[HSE06+D3] hexagonal close-packed Ar (remark: doubtful: two programs disagree under rVV10): cell parameter along the c axis = 6.398 Å [experiment: a = 3.76, c = 6.141 Å (hcp, below -189.40 C)]
[G0W0+BSE] kyanite (Al2SiO5) [P-1, #2], ε_[010] = -1.5%, uniaxial: refractive index n at 589 nm with electron-hole interaction = 1.694 [experiment: unstrained Al2SiO5 (kyanite, triclinic, P-1): refractive index 1.722 (at 589 nm, single value for biaxial crystal)]
[r²SCAN0] ordered Mg0.5Zn0.5VO3 [Amm2, #38], ↑↑↓ spin order: magnetization M = 0.07 μ_B/atom
[MACE-MPA-0 (machine-learned potential)] Ca2AlSbO6 [Fm-3m, #225]: G_Hill = 97.73 GPa, polycrystalline Young's modulus (Hill) = 244.1 GPa, elastic modulus C11 = 276.6 GPa, elastic modulus C12 = 104.5 GPa, elastic modulus C44 = 106.4 GPa, polycrystalline Poisson's ratio ν (Hill average) = 0.249
[MACE-MPA-0 (machine-learned potential)] WPd6Ga [P4/mmm, #123], under biaxial strain of -2% in the (100) plane: E_strain = 10.15 meV/atom, half-trace of the in-plane stress tensor (compression negative) = -5.581 GPa
[r²SCAN+D3(BJ)] C6H5N3OSe [P21], at 6 GPa (remark: doubtful): direction-averaged hole mass m_h (harmonic mean) = 4.331 m0
[WC] Ag2CdSiS3Te [Cm, #8]: calculated electronic band gap = 0.42 eV
[HSEsol] ordered Sc3As2Te0.5S0.5 [C2/m, #12]: calculated electronic band gap = 0.00 eV
[r2SCAN] TaFeNi2 [I4/mmm]: DOS near E_F (about ±0.2 eV) = 0.582 states/eV per atom, avg. Fermi velocity v_F = 3.581 10⁵ m/s, degree of spin polarisation around E_F = -47.43 %, maximum atom-resolved spin moment = 2.413 μ_B, total energy with respect to the Amm2 structure = -34.08 meV/atom
[PET-OMat-S (machine-learned potential)] In3S4 [P-43m, #215]: θ_D^el = 109.5 K
[N12] CrB-type WB, under biaxial strain of +2.4% in the (001) plane: mean atomic volume = 10.7 Å3/atom [experiment: unstrained WB (I41/amd): volume 10.27 Å³/atom (diffraction)]
[LDA] C6H6In2F2S4 [P-1], at 1 GPa (remark: doubtful): direction-averaged hole mass m_h (harmonic mean) = 5.174 m0
[mBEEF] Ga2SiGeO6 [P31m]: direction-averaged hole mass m_h (harmonic mean) = 1.034 m0
[r2SCAN] ordered Cd0.25Hg0.75S [P-43m, #215]: G_Hill = 15.16 GPa, polycrystalline Young's modulus (Hill) = 41.90 GPa, elastic modulus C11 = 69.82 GPa, elastic modulus C12 = 53.73 GPa, elastic modulus C44 = 23.14 GPa
[r2SCAN] LiAgIn2Se4 [I-4], -1% biaxial strain in the (100) plane: electron effective mass = 0.16 m0
[LDA] Cs2ReF6 [P-3m1] (remark: doubtful: it includes the strain energy of another functional's geometry): ΔE_f = -2.66 eV per atom